Simulation summary

MS1 predicts that InAlNi (F-43m) has a volume of 17.1 Å³ per atom.

DFT-HSE06 predicts that BaFrF3 (R3c) has a volume of 25.7 Å³ per atom.

AM05 predicts that Al7Ag2 (P-31m) has a volume of 16.2 Å³ per atom.

DFT-PBEsol gives scheelite-type CaMoO4 (I41/a) (+1% uniaxial strain along [001]) a volume of 12.8 Å³ per atom. As measured, unstrained CaMoO4 (I41/a) has a volume of 12.99 Å³/atom (298 K, diffraction).

DFT-r2SCAN gives Ni7Ru (Fm-3m) a volume of 11.1 Å³ per atom.

DFT-PBEsol gives InCdRh (Imma) a volume of 20.5 Å³ per atom.

vdW-DF-C09 gives Na2MnSnI6 (R3) a volume of 35.8 Å³ per atom.

rev-vdW-DF2 predicts that YGe3 (Cmcm) ((010) plane strained biaxially by +2.4%) has a volume of 21.9 Å³ per atom.

DFT-r2SCAN gives W2Mo2Ge3Si5 (P4mm) a volume of 14.0 Å³ per atom.

vdW-DF2 gives ScCsS2 (R-3m) a volume of 27.6 Å³ per atom.

PET-MAD-S 1.6+D3(BJ) (machine-learned potential) predicts that zinc telluride (P4_2/mnm) has a volume of 29.4 Å³ per atom. Measurements on ZnTe (F-43m) find a volume of 28.22 Å³/atom (diffraction).

PET-MAD-S 1.6 (machine-learned potential) gives ScBaS2F (P4/mmm) a volume of 21.7 Å³ per atom.